Calculated properties

- MnCoNi6 in Pmm2: MACE-MPA-0 (machine-learned potential) B_0 186 GPa
- BaCd2Sb2 in P-3m1, No. 164, keeping the BaCd2As2 lattice: r2SCAN (remark: without LO-TO splitting) highest Γ-point phonon frequency 177 cm⁻¹
- Sr4FeWO8 in Cmmm: r2SCAN maximum site-projected spin moment 3.730 μ_B
- VMoO5 in Amm2, No. 38: PBEsol electronic density of states near the Fermi level (within about 0.2 eV) 0.367 states/eV per atom, spin polarization near the Fermi level 57.68 %, maximum site-projected spin moment 0.480 μ_B [lab value: VMoO5 (P4/n): ordered moment 0.41 μB (for V, 2 K, neutron powder diffraction)]
- CuSbPCl in P3m1, No. 156: PBE+D3(BJ) (remark: without LO-TO splitting) highest Γ-point phonon frequency 321 cm⁻¹
- FePb2TaO6 in Fm-3m, No. 225, under biaxial strain of +1% in the (111) plane: PBEsol avg. in-plane stress (+ = tension) 2.927 GPa
- La3InSi in Pm-3m: PBEsol ν_H 0.265, polycrystalline longitudinal sound velocity 3.677 km s⁻¹, transverse elastic wave velocity in the polycrystal 2.079 km s⁻¹, Θ_D (elastic) 209.7 K
- SnWSe4 in P2/m, No. 10: r2SCAN electronic density of states near the Fermi level (within about 0.2 eV) 0.319 states/eV per atom
- ordered Hf0.5Zr0.5N in P4/mmm, No. 123: SevenNet-0 (machine-learned potential) (remark: without LO-TO splitting) highest Γ-point phonon frequency 370 cm⁻¹
- ordered BaZr0.5Hf0.5O3 in P4/mmm, No. 123: PET-MAD-S 1.6 (machine-learned potential) average volume per atom 15 Å^3/atom
- ordered Ga0.75Al0.25N in P3m1, No. 156, +2% axial strain in the [0001] direction: PBEsol average volume per atom 12 Å^3/atom
- cubic InP in F-43m, No. 216: PBE+D3 refractive index difference n_e − n_o 0.000
- ordered W0.5Mo0.5S2, 2D sheet: r2SCAN calculated E_g (direct) 1.935 eV
- WRuIrCo in Pmmm, No. 47: revPBE electronic density of states near the Fermi level (within about 0.2 eV) 0.514 states/eV per atom, average v_F 4.751 10⁵ m/s
- beta-Si3N4, +2.4% axial strain in the [1-100] direction: HSE06@PBE calculated VBM–CBM gap 5.9 eV [lab value: unstrained Si3N4 (amorphous): band gap 5.0 eV (stoichiometric)]
- ordered In0.5Ga0.5AlO3 in R3, No. 146, under biaxial strain of +0.75% in the (0001) plane: PBEsol hole effective mass m_h* harmonically averaged over directions 2.518 m₀, strain energy per atom 1.410 meV/atom, avg. in-plane stress (+ = tension) 3.384 GPa
- BiSb3Se6 in Cm, No. 8: MACE-MPA-0+D3(BJ) (machine-learned potential) heat of formation -0.3 eV per atom
- CsRbGeI6 in F-43m, No. 216: MACE-MPA-0 (machine-learned potential) average volume per atom 44 Å^3/atom
- Fe4Ni in R-3m, No. 166: SevenNet-0 (machine-learned potential) (remark: without LO-TO splitting) highest Γ-point phonon frequency 431 cm⁻¹
- LaCeBr6 in P-6, No. 174, uniaxial ε_[0001] = +3%, ε_⊥ = 0: PBE net spin moment 0.1 μB/atom
- PVO4 in Cmmm, No. 65, under biaxial strain of -1.2% in the (001) plane: PBEsol average volume per atom 8 Å^3/atom [lab value: unstrained PVO4 (Cmcm): volume 10.65 Å³/atom (diffraction)]
- Hf2Ti2VN5 in Imm2, No. 44: PBEsol heat of formation -1.7 eV per atom
- Nb4C3Hf in P6_3/mmc, No. 194: PBEsol average volume per atom 13 Å^3/atom
- InGa2P2Sb in P3m1, No. 156: PBE+D3 average volume per atom 25 Å^3/atom
- Ti2Si3C5 in R3m, No. 160: TPSS calculated E_g (direct) 1.053 eV
- ordered GaTe0.5Se0.25S0.25 in P3m1, No. 156: SevenNet-0+D3(BJ) (machine-learned potential) B_0 26 GPa
- MgPbAl4O8 in F-43m: PBEsol heat of formation -2.6 eV per atom
- ordered Ge0.5Si0.5O2 in C2, No. 5, 9 GPa: PBEsol largest Si–ligand distance in the first coordination shell 1.630 angstrom, change in cell volume -21.35 %
- delafossite CuAlO2 in R-3m, No. 166, under biaxial strain of +2.4% in the (0001) plane: PBE (remark: without LO-TO splitting) highest Γ-point phonon frequency 716 cm⁻¹ [lab value: unstrained CuAlO2 (delafossite 3R, R-3m): highest zone-centre phonon 773 cm⁻¹ (powder, 300 K, Raman spectroscopy)]
- ZnSnCu2O4 in I4mm, No. 107: PBE calculated VBM–CBM gap 0.0 eV
- TaWAs2 in Pmm2, -3.6% biaxial strain in the (100) plane, other dimensions held: LDA+SOC electronic density of states near the Fermi level (within about 0.2 eV) 0.374 states/eV per atom, average v_F 4.309 10⁵ m/s
- Lu2SiO5 in P21/c: PBE average volume per atom 12 Å^3/atom [lab value: volume 12.04 Å³/atom (diffraction)]